ZrAl2MgO6 (P4/mmm) was studied in DFT-PBEsol, where its mean atomic volume equals 9.5 Å3/atom. Within DFT-PBE, FeMoB (Fmmm) is found to have a heat of formation of -0.19 eV per atom. Within DFT-PBE, cristobalite-type boron arsenate (I-4) (+3% uniaxial deformation along [110], cell otherwise fixed) is found to have an E_strained − E_unstrained of 2.393 meV per atom and a σ (uniaxial, tension positive) of 2.595 GPa. Within DFT-r2SCAN, Ba3HfTi2O9 (Amm2) is found to have a unit-cell parameter a of 12.04 angstrom, a b-axis lattice constant of 5.801 angstrom, a c of 5.830 angstrom, a D_calc of 6.768 g/cc and an average nearest-neighbor distance ⟨dNN⟩ of 2.108 angstrom. lithium antimonate (R-3) was studied in HSE06@PBE, where its theoretical VBM–CBM gap equals 4.87 eV. Within DFT-r2SCAN, Cd10SSe9 (Cm) (sheared by +3% between the [010] and [100] axes) is found to have a conduction-band effective mass of 0.10 mₑ. Within rigid-ion Morse (force field), Si2GeO6 (C222) (ε_biax = -2.4% in the (001) plane) is found to have an E_strained − E_unstrained of 7.169 meV per atom and an average in-plane stress (tensile positive) of -3.230 GPa. cubic potassium tantalate was studied in HSE03, where its theoretical VBM–CBM gap equals 3.25 eV. In the lab, it shows a band gap of 3.5 eV (perovskite, approximate). Na2SO (P31m) was studied in DFT-PBE, where its mean atomic volume equals 18.0 Å3/atom. Within DFT (LDA), Bi2Hf3S3 (P-62m) (remark: doubtful: it includes the strain energy of another functional's geometry) is found to have a heat of formation of -0.91 eV per atom. A sheet of BiSbS3 was studied in DFT-PBE, where its theoretical minimum direct band gap equals 0.982 eV. Cr4HfPb5O15 (Cmm2) was studied in PBE+U, where its unit-cell parameter a equals 5.579 angstrom, its b-axis lattice constant equals 27.90 angstrom and its c equals 4.205 angstrom. Within DFT (LDA), InPd2La (P6_3/mmc) (external pressure of 2 GPa) (remark: doubtful: the average over energy may be far from the value at the Fermi level itself, and can even change the other way) is found to have a N(E) within ~0.2 eV of EF of 0.531 states/eV per atom. Within MACE-MPA-0 (machine-learned potential), monoclinic CuF2 (P21/c) (-1.5% uniaxial strain along [001]) (remark: not the ground state) is found to have an E_strained − E_unstrained of 0.650 meV per atom and a σ (uniaxial, tension positive) of -1.140 GPa. β-GaInO3 (ε_biax = +1.5% in the (001) plane) was studied in DFT-PBEsol, where its conduction-band effective mass equals 0.20 mₑ. Within DFT-PBEsol, SnTiBa2O6 (P4/mmm) (-2.4% [001] uniaxial strain) is found to have a theoretical minimum direct band gap of 2.939 eV. W6Nb (C2/m) (ε_biax = +1% in the (001) plane) was studied in DFT-PBE, where its mean atomic volume equals 16.6 Å3/atom. Ba2MgB6O12 (R-3) was studied in DFT-PBE, where its mean atomic volume equals 12.0 Å3/atom. Experimentally, it has a volume of 11.57 Å³/atom (293 K, diffraction). AlInMgO4 (R3m) (+2% [1-100] uniaxial strain) was studied in DFT-PBEsol, where its mean atomic volume equals 11.3 Å3/atom. Within DFT-PBE, Al2NP (R3m) (ε_biax = -1.5% in the (0001) plane) is found to have an out-of-plane strain normal to (0001) of 0.803 %. Within DFT-PBE, ScYBN3 (Imm2) (remark: doubtful: it includes the strain energy of another functional's geometry) is found to have a heat of formation of -0.77 eV per atom. Within PBE+D3(BJ), NbSSe (P-3m1) is found to have a N(E) within ~0.2 eV of EF of 0.889 states/eV per atom, a G_Hill of 36.34 GPa, a polycrystalline Young's modulus (Hill) of 89.02 GPa, a c11 of 171.1 GPa, a c12 of 53.29 GPa and a c13 of 12.62 GPa. HfBa3F10 (Pmmm) was studied in DFT-PBE, where its mean atomic volume equals 16.0 Å3/atom. Ga2Al2As3Bi (Pm) was studied in PBE+D3(BJ), where its mean atomic volume equals 25.0 Å3/atom. Sn2Au (Fm-3m) (in the AuGa2 lattice) was studied in PW91+SOC, where its theoretical VBM–CBM gap equals 0.00 eV. As measured, unstrained Sn2Au (Pbca) has a band gap of 0 eV (a metal, no gap). Within DFT-PBEsol, NaSbSe2 (R-3m) is found to have a mean atomic volume of 25.3 Å3/atom. Within DFT-PBE, WRuO5 (Pmma) is found to have a heat of formation of -1.58 eV per atom. Within DFT-r2SCAN, NbTiZrN3 (P3m1) (sheared by +5.4% between the [11-20] and [0001] axes) is found to have a theoretical VBM–CBM gap of 0.00 eV. Zn2Mg2S3Se (P3m1) was studied in BLYP+D3, where its conduction-band effective mass equals 0.20 mₑ. Hf2N2S (P6_3/mmc) was studied in DFT-PBE, where its mean atomic volume equals 14.4 Å3/atom. PbIn2 (Fm-3m) was studied in revPBE+D3(BJ) (remark: doubtful), where its N(E) within ~0.2 eV of EF equals 0.253 states/eV per atom. spinel magnesium chromite was studied in DFT-PBEsol (remark: not the ground state), where its D_calc equals 4.422 g/cc, its average nearest-neighbor distance ⟨dNN⟩ equals 1.980 angstrom, its unit-cell parameter a equals 8.328 angstrom and its mean distance d_avg of the 6 nearest atoms from the Cr site equals 1.987 angstrom. In experiments on it, the density is 4.39 g/cm³ (293 K) and a = 8.333 Å (picrochromite, spinel, 299 K, X-ray diffraction).